Simulation summary

[r2SCAN with independent particles and HSE06's gap, at 589 nm] Nb2Hg2O6Se (space group #5), gap: HSE06, wavelength: 589, thickness: 500: refractive index at 589 nm (for photon energies below the direct gap) = 2.56, birefringence Δn at 589 nm for a photon energy below the direct gap = 0.023
[r2SCAN+rVV10] BrF3 (space group #19): heat of formation = -0.96 eV per atom
[r2SCAN meta-GGA] AlAsO4 (space group #82): high-frequency dielectric constant ε∞ = 2.29, frequency of the lowest Γ-point optical mode = 141 cm-1, highest Γ-point phonon frequency including LO–TO splitting = 1034 cm-1
[r2SCAN+rVV10] BS4 (space group #141): density ρ = 2.15 g/cm3, crystal binding energy relative to isolated atoms = 3.82 eV per atom, DOS(EF) = 0.469 per eV per atom
[r2SCAN+rVV10] NbInCl6 (space group #149): heat of formation = -1.45 eV per atom
[r2SCAN+rVV10] CrOBr (space group Pmmn): volume = 17.3 Å^3/atom [measured: volume 17.40 Å³/atom (diffraction)]
[DFT (PBE)] Rh2YB2 (space group #139): magnetic moment per atom = 0.00 μ_B/atom
[r2SCAN's bands with HSE06's correction to the gap (with spin-orbit coupling)] Na4CdO3 (space group Imm2), temperature: 300, carriers: electrons, doping: 19: bandgap calculated with spin–orbit coupling (SOC) = 2.62 eV
[r2SCAN, for the best-conducting or the mean polarisation] InTlSr (space group #186), wavelength: 275, thickness: 10: energy of the lowest-lying plasmon mode for the most conducting or the mean polarization = 10.14 eV
[r2SCAN meta-GGA] Re2Ti (space group #164): magnetic moment per atom = 0.00 μ_B/atom
[r2SCAN meta-GGA] ZnC4O4 (space group #82): density ρ = 2.72 g/cm3, formation energy ΔEcp relative to the most competing phases = 377 meV per atom, crystal binding energy relative to isolated atoms = 5.54 eV per atom
[r2SCAN meta-GGA] Tl4BS3Br (space group #8): calculated electronic band gap = 1.95 eV